First-principles data

HSE06 gives caesium hexafluorohafnate (Cs2HfF6) (P-3m1, No. 164) a calculated VBM–CBM gap of 9.32 eV.
LDA predicts that a (110) slab of InLiO (P4/mmm, No. 123) (6.2 Å thick film) has a calculated VBM–CBM gap of 0.00 eV.
HSEsol predicts that ordered Hf0.5Ti0.5S2 (P2/m, No. 10) (remark: doubtful: the step to a band edge, which was taken from another method's bands, may not hold here) has a calculated VBM–CBM gap of 0.77 eV.
revPBE gives beta-MoSi2 (P6222) (remark: doubtful: the gap is so narrow that the bands may be crossed or inverted) a calculated VBM–CBM gap of 0.05 eV.
LDA predicts that the (110) surface of MoSi2-type Hf2Cu (I4/mmm) (4.4 Å film) has a calculated VBM–CBM gap of 0.00 eV.
In experiments on bulk AgAlSe2 (chalcopyrite, I-42d), the band gap is 2.55 eV. r2SCAN gives a (110) slab of chalcopyrite silver aluminum diselenide (I-42d, No. 122) (10.7 Å thick film) a calculated VBM–CBM gap of 2.14 eV.
PBE+D3(BJ) gives HfSn3Se2S6 (C2/m) a calculated VBM–CBM gap of 0.39 eV.
Experiment gives bulk SiO2 (P42/mnm) an optical gap of 8.75 eV (single crystal, 290 K, optical absorption threshold). PBE predicts that a (001) slab of rutile-type silicon dioxide (4.0 Å thick film) has a calculated VBM–CBM gap of 2.04 eV.
Measurements on bulk BaSnS2 (monoclinic, P21/c) find a band gap of 2.4 eV. PBEsol gives a (010) slab of BaSnS2 (P21/c, No. 14) (18.0 Å thick film) a calculated VBM–CBM gap of 1.67 eV.
PBE gives ordered Sc0.25Ga0.75N (Pm-3m, No. 221) a calculated VBM–CBM gap of 0.00 eV.
In experiments on NaCl (NaCl structure, Fm-3m), the band gap is 8.5 eV (approximate value). PBEsol gives NaCl (R-3m) a calculated VBM–CBM gap of 5.02 eV.
When Au (Fm-3m) is measured, the band gap is 0 eV (a metal, no gap). PBE+SOC predicts that fcc gold has a calculated VBM–CBM gap of 0.00 eV.
HSE06@PBE predicts that a (11-20) slab of ZrSiC2 (R3m, No. 160) (9.9 Å thick film) has a calculated VBM–CBM gap of 1.50 eV.
In the lab, bulk KLaTiO4 (P4/nmm) shows a band gap of 4.09 eV (powder). PBEsol predicts that a (100) slab of Ruddlesden–Popper KLaTiO4 (7.6 Å thick film) has a calculated VBM–CBM gap of 2.97 eV.
HSE06@PBE predicts that the (100) surface of Cd2SSe (Pmn21) (4.2 Å film) has a calculated VBM–CBM gap of 3.16 eV.
PBE gives YScAl2N4 (P1, No. 1) a calculated VBM–CBM gap of 1.05 eV.
HSE06 gives ordered PtSe0.25S1.75 (P3m1, No. 156) a calculated VBM–CBM gap of 0.97 eV.
r²SCAN+SOC gives a (11-20) slab of InBP2 (R3m, No. 160) (3.6 Å thick film) a calculated VBM–CBM gap of 1.42 eV.
HSE06@PBE predicts that a (100) film of aluminium oxide (Al2O3) (roughly 12 Å in thickness, outermost Al sites occupied by Ga) has a calculated VBM–CBM gap of 5.53 eV.
PBE gives a (100) slab of FeCoAs2 (Pmn21, No. 31) (5.1 Å thick film) (remark: doubtful) a calculated VBM–CBM gap of 0.00 eV.
As measured, IrAs2 (P21/c) has an optical gap of 1.0 eV (298 K, approximate). HSEsol predicts that iridarsenite (iridium diarsenide) (P21/c, No. 14) has a calculated VBM–CBM gap of 1.50 eV.
LDA gives a (110) slab of Fe2PtNi (Pmmm, No. 47) (8.5 Å thick film) a calculated VBM–CBM gap of 0.00 eV.
Experimentally, bulk BiSbSe2Te (tetradymite solid solution, R-3m) has a band gap of 0.3 eV (77 K, scanning tunneling spectroscopy). PBE0@PBE predicts that a sheet of BiSbSe2Te (C2/m) (2 layers) has a calculated VBM–CBM gap of 1.40 eV.
Experiment gives bulk PbCO3 (Pnma) a band gap of 4.4 eV. HSE06@PBE gives a (010) slab of aragonite-type lead(II) carbonate (5.2 Å thick film) a calculated VBM–CBM gap of 5.50 eV.